Computed values

GW (G0W0 from PBE) gives NaCl-type lithium bromide (applied [001]–[110] shear of +1.8%) a calculated band gap of 7.07 eV. Experiment gives unstrained LiBr (Fm-3m) a band gap of 7.6 eV. PET-MAD-S 1.6 (machine-learned potential) gives tetragonal Pb2Hg3Te5 in #119 a volume per atom of 40.0 Å³ per atom. PBE gives trigonal Li5AgCl6 in #164 (remark: doubtful: it includes the strain energy of another functional's geometry) a formation enthalpy of -1.61 eV atom⁻¹. SCAN gives tetragonal Ir2Pd in #139 a volume per atom of 14.0 Å³ per atom.